Calculations on Y4ZrAl5 in P4/mmm with hybrid DFT (HSE06) yield a computed band-gap energy of 0.00 eV.
Experimentally, ScZn (Pm-3m) has a volume of 18.80 Å³/atom (diffraction). With DFT-PBEsol, we obtain for B2 ScZn in Pm-3m a V/N of 18.0 Å^3/atom.
With r²SCAN+D4, we obtain for In3Al3NP5 in P3m1 (under uniaxial strain of +1% in the [1-100] direction) a V/N of 21.2 Å^3/atom.
With SevenNet-0 (machine-learned potential), we obtain for L12 AlCu3 (remark: without LO-TO splitting) a maximum zone-center phonon frequency (no LO-TO splitting) of 286 1/cm.
Calculations on ordered Hf0.75Zr0.25N in Cmmm with r²SCAN+rVV10 yield a V/N of 11.6 Å^3/atom.
Calculations on HgInPS in R3m with hybrid DFT (HSE06) yield a computed lowest direct bandgap of 0.860 eV and a mh* (harmonic average over directions) of 0.191 m₀.
Calculations on LiAgGa2S4 in I-42m (+2.4% biaxial strain in the (001) plane) with hybrid DFT (HSE06) yield a relative change in the (001) interplanar spacing of -2.563 %.
Calculations on LaZr3 in Pmm2 with rev-vdW-DF2 yield a V/N of 25.7 Å^3/atom.
Calculations on LaCo2Ge2 in I4/mmm with DFT (r2SCAN) (remark: without LO-TO splitting) yield a maximum zone-center phonon frequency (no LO-TO splitting) of 283 1/cm.
With HSE06+D3, we obtain for InAlTe3 in P21/m a shortest Al–X distance (X in the first shell) of 2.542 Å and a first-shell Al bond distance (max.) of 2.677 Å.
Calculations on Nb2Ti2CN2 in Imm2 with hybrid DFT (HSE06) yield an average DOS within approximately ±0.2 eV of the Fermi level of 0.347 states/eV per atom.
With EV93, we obtain for ordered ZnSe0.75Te0.25 in Cm an effective mass of electrons of 0.15 m₀.
With hybrid DFT (HSE06), we obtain for AlB2N3 in P3m1 (+1% uniaxial strain along [11-20], other dimensions held) a computed band-gap energy of 4.40 eV.
Calculations on Hf4Ge4Se3S in I4mm with hybrid DFT (HSE06) yield a V/N of 18.4 Å^3/atom.
With DFT (r2SCAN), we obtain for CaLaRhPt in Amm2 a bulk modulus of 76 GPa.
With PET-MAD-S 1.6 (machine-learned potential), we obtain for BeHgGe2As4 in I-42m (remark: without LO-TO splitting) a maximum zone-center phonon frequency (no LO-TO splitting) of 511 1/cm.
With r²SCAN+rVV10, we obtain for CuAg4Sn in C2/m a V/N of 17.0 Å^3/atom.
In experiments on MnAl (τ, P4/mmm) at ambient pressure, the ordered moment is 1.94 μB (for Mn). With HISS, we obtain for MnAl in P4/mmm (pressure: 10 GPa) an average DOS within approximately ±0.2 eV of the Fermi level of 0.276 states/eV per atom, a near-EF spin polarization of -51.28 % and a largest on-site spin moment of 3.885 μB.
Calculations on Ca2PdNiZn in Imm2 (pressure: 20 GPa) with PET-MAD-S 1.6 (machine-learned potential) yield a wavenumber of the lowest-lying optical phonon at the Brillouin zone centre (negative if imaginary) of 118.2 1/cm.
In experiments on CaTe (B1, Fm-3m), the density is 4.33 g/cm³. Calculations on CaTe in Pm-3m with hybrid DFT (HSE06) yield a mass per unit volume of 4.638 g/cm³, an average distance from each atom to its closest neighbor of 3.391 Å, a lattice constant a of 3.916 Å and a mean bond length between the Ca site and its 8 nearest neighbours of 3.391 Å.
Calculations on WC-type NbN in P-6m2 (under uniaxial strain of -2% in the [11-20] direction) with PBEsol+DMFT yield a largest long-lived d-shell local moment in the paramagnetic state of 0.063 μB and a maximum short-time (τ = 0) d-shell moment of 1.568 μB.
With DFT (r2SCAN), we obtain for In2PBi in I-42d a mass per unit volume of 6.204 g/cm³, an average distance from each atom to its closest neighbor of 2.664 Å, a lattice constant a of 6.342 Å, a unit-cell parameter c of 12.50 Å and a mean P–neighbor distance (4 nearest neighbors) of 2.586 Å.
With AM05, we obtain for Mg2ZnTe3 in Cc a V/N of 31.9 Å^3/atom.
Calculations on W5AlN6 in P3m1 with DFT-PBEsol yield an average DOS within approximately ±0.4 eV of the Fermi level of 0.558 states/eV per atom, a VRH shear modulus G of 79.21 GPa, an isotropic Young's modulus in the Voigt–Reuss–Hill (VRH) scheme of 218.2 GPa, an elastic stiffness c11 of 366.6 GPa, an elastic stiffness c12 of 225.1 GPa and an elastic stiffness c13 of 228.4 GPa.